Simulation summary

Formula & Space group & System & Method & Remark & Result & expt. \\
\hline
HfSnPb & C2/m & 2 + 2 superlattice & PET-MAD-S 1.6 (machine-learned potential) & - & bulk modulus 77 GPa & - \\
CuLiBa$_2$As$_2$ & Amm2 & 2/2 superlattice & r2SCAN & - & volume 30.5 Å³ per atom & - \\
InB$_2$ & P6/mmm & - & HSE06 & - & formation energy 0.55 eV per atom & - \\
InBr & Fm-3m & - & HSE06 & - & mean electron effective mass 0.29 electron masses & - \\
wurtzite CdS & - & - & PBEsol+D3(BJ) & - & shear modulus (Hill average) 16.12 GPa; Young's modulus (Hill average) 44.78 GPa; elastic constant C11 89.88 GPa; elastic constant C12 59.33 GPa; elastic constant C13 51.67 GPa; elastic constant C33 99.96 GPa & shear modulus 15 GPa, Young's modulus 42 GPa, C11 84.3 GPa (wurtzite), C12 58.1 GPa (wurtzite, 300 K), C13 51 GPa, C33 94.1 GPa (hexagonal, single crystal, 298 K) \\
GaInPt$_2$Si$_2$ & P-4m2 & 1/1 superlattice & r2SCAN & - & formation energy -0.53 eV per atom & - \\
USb$_2$O$_6$ & C2/m & - & r2SCAN+D3(BJ) & doubtful & mean electron effective mass 6.99 electron masses & - \\
AlSb & P6$_3$/mmc & - & HSE06 & - & formation energy -0.02 eV per atom & AlSb (cubic, F-43m): formation enthalpy -50.2 kJ/mol (298 K) \\
MoVC$_2$ & P3m1 & 2/2 superlattice & PBEsol & - & density 7.328 g/cm³; mean distance to the nearest neighbour 2.125 Å; lattice constant a 2.868 Å; lattice constant c 10.88 Å; mean distance from Mo to its 6 nearest neighbours 2.179 Å; mean distance from V to its 6 nearest neighbours 2.107 Å & - \\
PdSe2 & Pa-3 & - & HSE06 & - & calculated band gap 0.00 eV & PdSe2 (distorted pyrite-type orthorhombic, Pbca): band gap 0.4 eV \\
Pb$_2$Ca$_2$AsP & P4mm & - & HSE06 & - & bulk modulus 42 GPa & - \\
CdCu$_2$AuSc$_4$ & R-3m & - & SevenNet-0 (machine-learned potential) & - & volume 19.2 Å³ per atom & - \\
PbSnZr$_6$ & P-6m2 & 1/1 superlattice & rev-vdW-DF2 & doubtful: it includes the strain energy of another functional's geometry & formation energy -0.28 eV per atom & - \\
Zn$_2$STe & I-42d & - & PET-OMat-S (machine-learned potential) & - & formation energy -0.61 eV per atom & - \\
ZnCN2 & R-3m & - & BEEF-vdW & doubtful & hole mass (harmonic mean over directions) 0.923 m_e & - \\
GaPtMg & P6$_3$/mmc & - & r2SCAN & - & lattice constant a 4.369 Å; lattice constant c 5.865 Å; density 9.905 g/cm³; mean distance to the nearest neighbour 2.654 Å; mean distance from Ga to its 3 nearest neighbours 2.522 Å & - \\
SnNi$_2$Te$_2$ & - & two-dimensional structure, two monolayers stacked with a 180° twist, tellurium above tellurium & r2SCAN+D3(BJ) & - & lattice constant a 3.818 Å; mean distance to the nearest neighbour 2.541 Å; height between the outermost atoms 14.09 Å; spacing of the two layers' centres 8.866 Å & - \\
Ti3Sn & Cmcm & - & PBEsol+DMFT & - & largest lasting moment of a d shell in the paramagnet 0.257 μB; largest instantaneous moment of a d shell 1.693 μB; mass enhancement of the quasiparticles 1.302 & - \\
NbTaTi$_2$C$_3$ & Cm & 1/1 superlattice & r2SCAN & - & mean distance from Nb to its 4 nearest neighbours 2.175 Å; mean distance from Ta to its 4 nearest neighbours 2.163 Å & - \\
W$_2$MnMgO$_8$ & P2 & 1/1 superlattice & r2SCAN+rVV10 & not the ground state & net magnetic moment 0.42 μB per atom & - \\
Li4Ag & I4/m & - & PBEsol & - & formation energy -0.11 eV per atom & - \\
V2Ru3Ge2 & R3m & - & PET-OMat-S (machine-learned potential) & - & volume 14.7 Å³ per atom & - \\
MnCaAsH & P4/nmm & - & LDA & - & calculated band gap 0.00 eV & - \\
Nb$_2$Se$_3$ & P2$_1$/m & - & r2SCAN & - & mean distance from Se to its 3 nearest neighbours 2.618 Å & - \\